First-principles data

compound; symmetry; case; theory; remark; highest phonon wavenumber at q = 0 (without LO–TO splitting) [cm^-1]; expt.
tetragonal In; I4₁/amd, tetragonal; -; rev-vdW-DF2; without LO-TO splitting; 116; -
tetragonal Zr₂GeSiS₂; P4̄m2, tetragonal; -; PET-OMat-S (machine-learned potential); without LO-TO splitting; 310; -
cubic Ru₂TaTi; Fm3̄m, cubic; -; DFT (LDA); without LO-TO splitting; 220; -
hexagonal MoP; -; +2.4% biaxial strain in (0001), no Poisson relaxation; PET-OMat-S (machine-learned potential); without LO-TO splitting; 380; unstrained MoP (P-6m2): highest zone-centre phonon 409 cm⁻¹ (single crystal, Raman at room temperature)
hexagonal PtMo; P6̄m2, hexagonal; (0001) biaxial strain, ε = -3%; PET-OMat-S (machine-learned potential); without LO-TO splitting; 199; -
tetragonal HgCdTe₂; P4̄m2, tetragonal; -; DFT (r2SCAN); without LO-TO splitting; 143; -
rhombohedral Cr₃Mo₃Ge₂; R32, rhombohedral; -; PET-OMat-S (machine-learned potential); without LO-TO splitting; 273; -
rock-salt HfN; Fm3̄m, cubic; (001) biaxial strain, ε = +1.2%; PET-OMat-S (machine-learned potential); without LO-TO splitting; 485; -
Pt2Cu3; I4/mmm; -; EAM (force field); without LO-TO splitting; 248; -
tetragonal TiZrCa₂O₆; P4/mmm, tetragonal; -; DFT (PBE); without LO-TO splitting; 792; -
CuAu-I ordered GaInAs₂; -; -; SevenNet-l3i5+D3(BJ) (machine-learned potential); without LO-TO splitting; 224; -
B2 RuAl; Pm-3m; at 2 GPa; PET-OMat-S (machine-learned potential); without LO-TO splitting; 312; -
tetragonal SnZnCs₂I₆; P4/m, tetragonal; -; PET-OMat-S (machine-learned potential); without LO-TO splitting; 113; -
trigonal SiGe; P3̄m1, trigonal; (112̄0) biaxial strain, ε = +1.6%; BLYP; without LO-TO splitting; 439; Si0.5Ge0.5 (diamond-type random alloy, Fd-3m): highest zone-centre phonon 490 cm⁻¹ (film, 300 K, Raman scattering)
Si5Ge7; P3; -; DFT (LDA); without LO-TO splitting; 474; -
orthorhombic Sc₅Y₂N₇; Immm, orthorhombic; -; MACE-MPA-0 (machine-learned potential); without LO-TO splitting; 608; -